According to HSE, Na$_2$AgCl$_3$ [Immm, #71] (+2% biaxial strain parallel to (001)) has a longest distance from Cl to its first shell of neighbours of 2.871 Å and a strain normal to the (001) plane of -1.724 %. At the GGA-PBEsol level, AgAlSeTe [I212121] (remark: doubtful) shows a mean electronic relative permittivity of 8.325 and a long-wavelength refractive index (mean over directions) of 2.885. According to GGA-PBEsol, Be$_2$Mg$_2$STe$_3$ [Pmm2, #25] has a hole mass (harmonic mean over directions) of 0.388 m_e, a shear modulus (Hill average) of 19.41 GPa, a Young's modulus (Hill average) of 51.78 GPa, a Poisson's ratio (Hill average) of 0.334 and a longitudinal speed of sound in a polycrystal of 4.391 km/s. At the OFR2 level, RbP3 [I4/mcm] shows an energy of formation of 0.07 eV/atom. At the r2SCANh level, NaCaCdInBr$_6$ [R3, #146] shows a volume of 32.0 Å³/atom. According to HSE, PtCo$_3$Al$_4$ [P4/mmm, #123] has a volume of 11.9 Å³/atom. According to PET-OMat-S (machine-learned potential), Ba$_2$MnZn$_2$As$_2$O$_2$ [I4/mmm, #139] (+0.5% biaxial strain parallel to (001)) (remark: without LO-TO splitting) has a top optical phonon of 399 cm-1. At the GGA-PBEsol level, Ti$_2$GeO$_6$ [P$\bar{3}$1m, #162] shows a lowest optical phonon at the zone centre (negative if imaginary) of -51.59 cm⁻¹, a mean electronic relative permittivity of 6.877, a long-wavelength refractive index (mean over directions) of 2.623 and a birefringence (extraordinary less ordinary index) of -0.360. At the GGA-PBEsol level, Na$_2$AgF$_3$ [Immm, #71] shows a calculated band gap of 1.24 eV. According to PET-OMAD-S (machine-learned potential), NbPt [P4/mmm] has an energy of formation of -0.65 eV/atom. At the r²SCAN level, Sc$_2$RuZn$_2$ [I4/mmm, #139] shows a lowest optical phonon at the zone centre (negative if imaginary) of 114.3 cm⁻¹. According to DFT-LDA, TiVSi [P4/nmm, #129] has a density of states within about 0.2 eV of the Fermi level of 0.504 states/eV per atom. At the GGA-PBEsol level, AgAlSe$_2$ [P4$_2$/m, #84] shows an energy of formation of -0.50 eV/atom. At the GGA-PBEsol level, NaLiCu2S2 [Imm2] shows a hole mass (harmonic mean over directions) of 0.238 m_e, a shear modulus (Hill average) of 21.71 GPa, a Young's modulus (Hill average) of 57.44 GPa, a highest zone-centre vibration of the computed cell of 359.1 cm⁻¹, an energy of mixing from NaCuS and LiCuS in the P63/mmc structure of 18.24 meV/atom and a Poisson's ratio (Hill average) of 0.323. At the GGA-PBEsol level, Al$_2$AsBi [C222, #21] shows a transverse speed of sound in a polycrystal of 2.401 km/s and an elastic Debye temperature of 265.4 K. According to BEEF-vdW, Ba3Zn [P4/mmm] has a density of states within about 0.4 eV of the Fermi level of 1.303 states/eV per atom. At the SevenNet-0 (machine-learned potential) level, Ti2CO [I41/amd] shows a lowest optical phonon at the zone centre (negative if imaginary) of 135.5 cm⁻¹. According to GGA-PBEsol, NbRh2Al3 [P4/mmm] has a lowest optical phonon at the zone centre (negative if imaginary) of 115.8 cm⁻¹. According to PET-OMat-S (machine-learned potential), KNaCuAs [Ama2, #40] has an energy of formation of -0.34 eV/atom. Measurements on NaF (Fm-3m) find a volume of 12.44 Å³/atom (303 K, diffraction). According to GGA-PBEsol, rock-salt NaF has a volume of 12.4 Å³/atom. At the r²SCAN level, ZrVC [Cmmm, #65] shows a density of 6.136 g/cm³, a mean distance to the nearest neighbour of 2.118 Å, a lattice constant a of 6.672 Å, a lattice constant b of 7.876 Å, a lattice constant c of 3.176 Å and a mean distance from the Zr site to its 3 nearest neighbours of 2.288 Å. According to DFT-LDA, Sr2CuI6 [C2/m] has a density of states within about 0.2 eV of the Fermi level of 0.760 states/eV per atom and a largest spin moment on one atom of 0.001 μB. At the Hartree-Fock+SOC level, Hg$_2$SnSiAs$_4$ [I$\bar{4}$, #82] ((001) in-plane biaxial strain of +2%, no out-of-plane cell relaxation) shows an energy relative to the unstrained cell of 9.435 meV/atom and a mean in-plane stress, positive in tension of 2.722 GPa. According to HSE, Co$_3$Si [Pm$\bar{3}$m, #221] (-0.75% biaxial strain parallel to (111)) has a net moment of 1.28 μB/atom. According to GGA-PBEsol, Sr$_3$Al$_2$O$_6$ [I4/mmm, #139] (-0.8% biaxial strain parallel to (001)) (remark: without LO-TO splitting) has a top optical phonon of 713 cm-1. At the HSE12s level, Zr$_8$SnGe$_3$ [I4mm, #107] shows a calculated band gap of 0.00 eV. At the r²SCAN level, Ag$_3$In$_2$GaO$_6$ [C2/m, #12] shows a calculated band gap of 0.82 eV. At the r²SCAN level, BeHgCdS$_3$ [Imm2, #44] (remark: without LO-TO splitting) shows a top optical phonon of 518 cm-1. According to RPA@r2SCAN, PbGeS2 [Amm2] has an energy of formation of -0.46 eV/atom. According to r²SCAN, SrNbO$_3$ [Imma, #74] has a lattice constant a of 5.695 Å, a lattice constant b of 8.043 Å, a lattice constant c of 5.719 Å, a density of 5.795 g/cm³ and a mean distance to the nearest neighbour of 2.146 Å. At the HSE level, ZnMgS$_2$ [P4/mmm, #123] shows a calculated band gap of 0.80 eV. According to vdW-DF3-opt1, MgZr$_2$In [Cmmm, #65] has a density of states within about 0.4 eV of the Fermi level of 0.848 states/eV per atom.